First-principles data

formula, symmetry, system, method, remark, result, measured
CuSn3O4, "P4mm, tetragonal", "+2% biaxial strain in the (001) plane, other dimensions held", r2SCAN+rVV10, -, ⟨d_NN⟩ 2.135 Å; shortest Cu nearest-neighbour distance 1.959 Å; longest Cu–neighbour distance in the first coordination sphere 1.967 Å, -
PbSn4Te5, "C2/m, monoclinic", -, PET-OMat-S (machine-learned potential), -, bulk modulus B 38 GPa, -
AlCo, "Pnma, orthorhombic", -, LDA, doubtful: it includes the strain energy of another functional's geometry, formation energy -0.38 eV per atom, AlCo (Pm-3m): formation enthalpy = -110 kJ/mol (thermochemical measurement)
ZrPt5Cu2, "I4/mmm, tetragonal", -, EAM (force field), -, stiffness matrix element C44 54.41 GPa; VRH Poisson's ratio 0.409; longitudinal wave velocity of the polycrystalline aggregate 3.692 km s⁻¹; transverse sound velocity v_t of the polycrystalline aggregate 1.450 km s⁻¹; Θ_D (elastic) 198.9 K, -